SrI2 (Fd-3m) | HSE06 | theoretical VBM–CBM gap: 4.8 eV
Cs2GaAlH4 (Pmma) | r²SCAN | atomic volume: 23 Å³/atom
Li2VO3 (R-3c) | r²SCAN | formation enthalpy: -2.4 eV/atom
Cs4BSe2I3 (C2/m) | r²SCAN | mass density: 4.06 g/cm^3 | decomposition energy (negative if stable): 44 meV/atom | crystal binding energy relative to isolated atoms: 3.12 eV/atom
Na2NiO2 (Cmc21) | r²SCAN+rVV10 | elastic shear modulus: 32 GPa | Young modulus: 86 GPa
Zr4Pd3Sn4 (P-43m) | r²SCAN | formation enthalpy: -0.7 eV/atom
Cu3FeCl6 (R-3) | r²SCAN+rVV10 | maximum local magnetic moment: 3.76 Bohr magnetons | volume magnetization μ_0M: 0.00 T | energy by which FM order is favored over the best competing order: -11.7 meV per magnetic atom
CrSi2 (Fddd) | r²SCAN | elastic shear modulus: 155.9 GPa | Young modulus: 377 GPa [measured: CrSi2 (P6222): shear modulus = 153.3 GPa (single crystal), Young's modulus = 347 GPa]
(NS2F4)(AsF6) (P1) | r²SCAN+D4 | net magnetic moment μ: 0.0 μB/atom
CoZrBr6 (P21) | r²SCAN+U | atomic volume: 36 Å³/atom
NaNi2O4 (P21/m) | r²SCAN+U | mass density: 4.43 g/cm^3 | decomposition energy (negative if stable): 5 meV/atom
CaGdAlO4 (C2/m) | PBE | energy by which FM order is favored over the best competing order: -3 meV per magnetic atom
CsTbZnSe3 (Cmcm) | r²SCAN+rVV10 (remark: 4f moments left out) | net magnetic moment μ: 0.0 μB/atom
KFeF4 (P21/c) | HSE06 | theoretical VBM–CBM gap: 4.9 eV
VW2Be3 (P63/mmc) | r²SCAN | maximum local magnetic moment: 0.85 Bohr magnetons | volume magnetization μ_0M: 0.18 T | absolute spin polarisation at the Fermi level: 7 % | energy by which FM order is favored over the best competing order: 17 meV per magnetic atom
cubic RbNiF3 | r²SCAN | formation enthalpy: -2.6 eV/atom